Simulation summary

LDA gives monoclinic manganese gallium aluminum boride Mn$_4$GaAlB$_4$ in C2/m, #12 (+0.5% biaxial strain in the (010) plane) a density of states N(E) averaged over approximately E$_F$ ± 0.2 eV of 0.692 states/eV per atom, a spin polarization ratio near the Fermi energy of 18.11 % and a maximum spin magnetic moment on a single atom of 0.318 μB. HSE06@PBE predicts that B1 KCl has a calculated band gap of 6.3 eV. Experiment gives KCl (Fm-3m) a band gap of 8.4 eV (rocksalt). HSE06@PBE gives monoclinic As$_2$TaNbO$_8$ in Pm, #6 a calculated band gap of 3.3 eV. r2SCAN predicts that Ti3C2Al in P63/mmc has a volume of 13 Å³ per atom. r2SCAN predicts that monoclinic Zr$_2$TiGeO$_8$ in Cm, #8 has an electron band mass of 1.59 m_0. PET-OMat-S (machine-learned potential) gives TaMo in Cmmm a lowest Γ-point phonon frequency excluding acoustic modes (imaginary reported as negative) of 159.9 cm^-1. PBE+D3(BJ) predicts that hexagonal GeSiC$_2$ in P$\bar{6}$m2, #187 (+1.5% biaxial strain in the (0001) plane, other dimensions held) has a lowest Γ-point phonon frequency excluding acoustic modes (imaginary reported as negative) of 41.82 cm^-1 and an average electronic part of the relative permittivity of 9.614. PBE+D3(BJ) predicts that TiMoS4 in P-6m2 has a volume of 18 Å³ per atom. PBEsol gives rhombohedral bismuth ruthenium oxide BiRuO$_3$ in R3c, #161 an E$_f$ of -1.0 eV/atom. PBEsol gives tetragonal intermetallic NaGa$_4$ in I4/mmm, #139 a density of states N(E) averaged over approximately E$_F$ ± 0.2 eV of 0.213 states/eV per atom. PBE predicts that orthorhombic copper cadmium zinc oxide CuCdZnO$_3$ in Imm2, #44 has a net magnetic moment μ of 0.2 μB/atom. PBEsol gives orthorhombic zirconium oxide ZrO$_2$ in Pca2$_1$, #29 (-0.5% biaxial strain in the (001) plane) a cell length a of 5.232 Å, a lattice parameter b of 5.029 Å, a unit-cell parameter c of 5.091 Å, a theoretical density of 6.111 g/cc, an average nearest-neighbor distance ⟨d$_{NN}$⟩ of 2.064 Å and a shortest Zr nearest-neighbour distance of 2.033 Å. Measurements on ZrO2 (Pca21) find a = 5.26, b = 5.068, c = 5.077 Å (diffraction, on the paper's own axes). Measurements on unstrained ZrO2 (phase not stated) find a density of 6.1 g/cm³ (structural zirconia ceramic). WC predicts that cubic intermetallic Au$_3$Zn in Pm$\bar{3}$m, #221 has an E$_f$ of -0.1 eV/atom. PBEsol gives hexagonal indium gallium aluminum sulfide In$_2$GaAlS$_6$ in P$\bar{6}$m2, #187 a calculated smallest valence-to-conduction band gap at the same k-point of 0.372 eV. r²SCAN+D3(BJ) gives monoclinic W$_2$Mo$_2$S$_3$Se$_5$ in Cm, #8 (+2% biaxial strain in the (100) plane) a longest center-to-vertex distance in the S coordination polyhedron of 2.443 Å and a lattice strain Δd/d$_0$ of the (100) planes of -0.800 %. PET-OMAD-S (machine-learned potential) predicts that tetragonal intermetallic RhCo$_3$Ni$_4$Al$_8$ in P4/mmm, #123 (-1.2% uniaxial strain along [001]) has a volume of 12 Å³ per atom.